Task: estimate the r2SCAN-L result for K3Na6As2P (Immm, orthorhombic).
Answer: computed smallest direct gap 1.121 eV

Q: What does HSE06 hybrid DFT give for Ga2AlNAs2 (I-4m2, tetragonal)?
A: The computed smallest direct gap is 0.713 eV and the m_h* (harmonic average over directions) is 0.198 m₀.

Task: estimate the HSE06 hybrid DFT result for MgCd2F6 (P-31m).
Answer: computed smallest direct gap 6.273 eV

Q: What does DD-r2SCANH give for cubic potassium metatantalate?
A: The computed smallest direct gap is 4.860 eV.
When it is measured, the smallest direct gap is 4.35 eV (single crystal, spectroscopic ellipsometry).

Q: What does GGA-PBEsol give for trigonal dilithium hexafluorozirconate?
A: The computed smallest direct gap is 6.948 eV.

Q: What does B1WC give for LaTaO4 (C2/c)?
A: The computed smallest direct gap is 5.682 eV.

Task: estimate the PBEsol+D3(BJ) result for Ba2GeSe4 (Ama2, orthorhombic).
Answer: computed smallest direct gap 1.760 eV

Q: What does GW (G0W0 from r2SCAN) give for Ca4N2ClI (P-6m2) (-1% uniaxial strain along [11-20])?
A: The computed smallest direct gap is 3.843 eV.

Q: What does r2SCAN meta-GGA give for ZnTe (F-43m) (+2.25% biaxial strain in the (111) plane)?
A: The computed smallest direct gap is 1.500 eV.
Experiment gives unstrained ZnTe (F-43m) a band gap of 2.26 eV (bulk).

Q: What does mBJ give for K2NbSbO6 (Fm-3m) (on the lattice of K2NbBiO6)?
A: The computed smallest direct gap is 2.380 eV.

Q: What does HSE12 give for cadmium metatitanate (CdTiO3) (Cmc2_1, orthorhombic) (keeping the ZnTiO3 lattice)?
A: The computed smallest direct gap is 4.404 eV.
In the lab, unstrained CdTiO3 (Pnma) shows a band gap of 2.8 eV (powder, diffuse reflectance).

Q: What does rSCAN give for Cs2LiIrBr6 (P-3m1, trigonal)?
A: The computed smallest direct gap is 2.061 eV.

Q: What does DFT-LDA give for Zr3S4Se2 (P3m1)?
A: The computed smallest direct gap is 0.949 eV.

Q: What does r2SCAN0+SOC give for Ti2Ru3P2 (R3m, rhombohedral)?
A: The computed smallest direct gap is 2.271 eV.

Q: What does DD-r2SCANH give for PbGe2Te3 (Cm) (-1% biaxial strain in the (001) plane)?
A: The computed smallest direct gap is 1.217 eV.

Q: What does r2SCAN+D4 give for ordered Ga0.5Al0.5Sb (Pmm2, orthorhombic)?
A: The computed smallest direct gap is 1.106 eV.

Q: What does DSH give for Bi2STeCl2 (P3m1) (+2% uniaxial strain along [0001], other dimensions held)?
A: The computed smallest direct gap is 1.956 eV.

Q: What does TASK give for NbCoSn half-Heusler?
A: The computed smallest direct gap is 1.671 eV.

Task: estimate the r2SCAN+D3(BJ)-ATM result for ordered Cs0.5Rb0.5LiHgSe2 (Cmm2, orthorhombic) (keeping the CsRbLi2Hg2Te4 lattice).
Answer: computed smallest direct gap 2.321 eV

Task: estimate the B3LYP result for MgCd2Zn3Se6 (P3m1, trigonal).
Answer: computed smallest direct gap 2.000 eV

Task: estimate the r2SCAN0 result for LiZnPO4 (I-4).
Answer: computed smallest direct gap 8.277 eV

Q: What does HSE06 hybrid DFT give for Sr3TaVO8 (R3m)?
A: The computed smallest direct gap is 5.593 eV.

Q: What does HSE06 hybrid DFT give for CaV2PdO8 (P-3)?
A: The computed smallest direct gap is 3.517 eV.

Q: What does B3LYP give for ordered Mg0.6Zn0.4O (I4/mmm, tetragonal) (strained +3.6% in shear between [001] and [100])?
A: The computed smallest direct gap is 5.201 eV.

Task: estimate the GW (G0W0 from r2SCAN) result for SrCaNCl (P-6m2, hexagonal).
Answer: computed smallest direct gap 3.717 eV

Task: estimate the DD-RSH-CAM result for KNaTiF6 (P312).
Answer: computed smallest direct gap 12.59 eV

Task: estimate the PBE0 result for ordered ScSi0.5Ge0.5Se3 (R3, rhombohedral) (-3% isotropic strain within the (0001) plane).
Answer: computed smallest direct gap 2.725 eV

Q: What does rVV10 give for CaAgSI (R-3m, rhombohedral)?
A: The computed smallest direct gap is 1.423 eV.

Q: What does HSE06 hybrid DFT give for 3R-silver aluminium oxide (+0.5% isotropic strain within the (0001) plane)?
A: The computed smallest direct gap is 4.204 eV.

Task: estimate the DD-r2SCANH result for B2CTe (I-42d).
Answer: computed smallest direct gap 0.990 eV

Q: What does r2SCANh give for mercury(II) selenide (HgSe) (Pnma, orthorhombic) (-1.5% isotropic strain within the (100) plane)?
A: The computed smallest direct gap is 0.844 eV.
As measured, unstrained HgSe (F-43m) has a band gap of 0.0 eV (zero-gap material).

Task: estimate the GGA-PBEsol result for Ag2ZnGeTe2Se2 (P1, triclinic) (remark: doubtful: the gap is so narrow that the bands may be crossed or inverted).
Answer: computed smallest direct gap 0.065 eV